Computed values

crystal  space group  method  result  expt.
MgPd  P4/mmm  r2SCAN, from the elastic constants  longitudinal sound speed of a polycrystal 4.75 km/s; shear sound speed of a polycrystal 2.35 km/s; Debye temperature from the elastic constants 311 K  -
NbMn3Li2O8  C2/m  r2SCAN linear response, Monte Carlo  Curie temperature by linear response 196 K  -
GdWB2  Pnma  DFT-r2SCAN  formation energy -0.36 eV per atom  -
TaNaCl6  P-31c  DFT-HSE06  computed least direct gap 4.01 eV  -
BiMnTeO6  C2/c  r2SCAN+U  formation energy -1.52 eV per atom  -
Sn3Pt3ZrTh2  Cm  DFT-r2SCAN  volume 24.7 Å³ per atom  -
AuLu2O2Br3  P21/m  DFT-HSE06  computed band gap 2.78 eV  -
PH5Cl4  Cm  r2SCAN+rVV10  formation energy -0.53 eV per atom  -
Pt5Gd  P6/mmm  DFT-r2SCAN  formation energy -0.74 eV per atom  -
BiSb3Te6  R3m  DFT-HSE06  computed band gap 0.59 eV  BiSb3Te6 (alloy, R-3m): band gap = 0.17 eV (FTIR absorption edge)
IrRbF6  R-3m  DFT-r2SCAN  volume 16.4 Å³ per atom  -
PtRuV  Cmmm  DFT-r2SCAN  shear modulus 146.5 GPa; Young's modulus 370 GPa  -